Within DFT (r2SCAN), the (1 1 0) surface plane of TlBa4In3O10 (space group Pma2, no. 28) is found to have a surface energy of 0.98 J/m2.

The (201) surface of ScIn2F7 (space group Cm) was studied in DFT (r2SCAN), where its surface energy equals 0.31 J/m2.

Within DFT (r2SCAN), Fe2Ga (space group P6222) is found to have a largest atomic moment of 2.68 μB, a magnetisation of 1.55 T, a size of the spin polarisation at Fermi level of 4 % and a lead of parallel spins over the best other order of 119 meV per magnetic atom.

Within r²SCAN+rVV10, YBi6SbS12 (space group P2_1/m, no. 11) is found to have a density of 6.29 g/cm³, an energy above competing phases of 16 meV/atom and a cohesive energy of 3.63 eV/atom.

Within DD-r²SCANH with spin-orbit coupling, Cs3SbSe4 (space group Pnma, no. 62) is found to have a calculated band gap of 3.44 eV.

In experiments on CuFeO2 (R-3m), the band gap is 1.15 eV (optical). delafossite CuFeO2 (space group R-3m) was studied in r²SCAN+U, where its calculated band gap equals 0.93 eV.

Within DFT (r2SCAN), the (2 0 1) surface plane of ScNi3 (space group Cmcm, no. 63) is found to have a surface energy of 2.07 J/m2.

Y2Hf2Mo7O28 (space group C2/c, no. 15) was studied in DFT (r2SCAN), where its density equals 4.21 g/cm³, its energy above competing phases equals -4 meV/atom and its cohesive energy equals 6.22 eV/atom.